First-principles data

Q: What does revPBE give for the (110) surface of CuTlSe2 in I-42d (8.3 Å film)?
A: The ionization energy is 4.78 eV.

Task: estimate the LDA result for the (110) Sc2AlN3 surface in I4/mmm (4.4 Å thick film) (remark: doubtful: it includes the strain energy of another functional's geometry).
Answer: surface energy 1.45 J/m²

Task: estimate the rev-vdW-DF2 result for neutral N in an interstitial position (N_i) in alpha-W (32-atom supercell).
Answer: density of states within about 0.4 eV of the Fermi level 0.537 states/eV per atom

Task: estimate the MACE-MPA-0+D3(BJ) (machine-learned potential) result for LiAg3Cl4 in Pm-3m.
Answer: energy of mixing from LiCl and AgCl in the Fm-3m structure 26.22 meV/atom

Task: estimate the GGA-PBE result for orthorhombic Cu2CdGeS4.
Answer: lattice constant a 7.774 Å, lattice constant b 6.614 Å and lattice constant c 6.352 Å
In the lab, Cu2CdGeS4 (Pmn21) shows a = 7.692, b = 6.555, c = 6.299 Å (diffraction, on the paper's own axes).

Task: estimate the r²SCAN result for the (100) Cu2Sb-type MnAlGe surface (9.6 Å thick film) (remark: doubtful: it includes the strain energy of another functional's geometry).
Answer: surface energy 1.35 J/m²

Task: estimate the r2SCAN+D3(BJ) result for As substituting for Sn (site 1 of 2) in SnGe3 in Pmn21 (1 in 8).
Answer: substitution energy 0.32 eV

Q: What does LDA give for AlGaTeSe in Pm?
A: The computed band gap is 0.56 eV.